Calculated properties

When hexagonal In-Cu-Sn compound In2CuSn3 [P63/mmc] is calculated with PBE+SOC (remark: doubtful), the D(E) averaged from about 0.4 eV below to about 0.4 eV above E_F is 0.493 states/eV per atom. When trigonal HfMoN2 (hafnium molybdenum nitride) [P-3m1] (+1.6% equibiaxial strain in (11-20), other strain components zero) is calculated with r2SCAN meta-GGA, the mean nearest-neighbour (NN) spacing is 2.254 Å, the distance from hafnium to the closest atom in its first coordination shell is 2.263 Å and the d_max from Hf to its first coordination shell is 2.267 Å. When SrMg2P2 [P-3m1] is calculated with DFT (PBE), the min. optical phonon freq. at Γ (imag. as negative) is 123.4 cm⁻¹ and the average electronic part of the relative permittivity is 7.779. We ran DFT (PBEsol) on fcc Ti and found that its second-order elastic constant C44 is 60.49 GPa, its VRH Poisson's ratio is 0.355, its longitudinal wave speed c_L in a polycrystal is 5.920 km/s, its shear sound speed (polycrystalline) is 2.810 km/s and its Debye temperature from elastic constants is 368.8 K. Experiment gives Ti (P63/mmc) a Poisson's ratio of 0.34 (>99% purity), a longitudinal speed of sound of 6.07 km/s (polycrystal, 295 K) and a transverse speed of sound of 3.125 km/s (polycrystal, 295 K). Experiment gives Ti (hcp, P63/mmc) a Debye temperature of 430 K. When trigonal HfSnSe4 (hafnium tin selenide) [P-3m1] is calculated with PBE+D3(BJ) (remark: doubtful: the gap is so narrow that the bands may be inverted), the harmonic average of the effective mass of holes over crystal directions is 0.509 m_0. We ran rev-vdW-DF2 on hexagonal ReSTe [P-6m2] and found that its formation enthalpy is -0.05 eV per atom. We ran GW (G0W0@PBE) on cubic SrTiO3 and found that its computed VBM–CBM gap is 3.30 eV. As measured, it has a band gap of 3.1 eV (powder, diffuse reflectance). We ran DFT (PBE) on orthorhombic NbVSiGe [Pmmm] and found that its cell volume per atom is 15.2 Å^3/atom.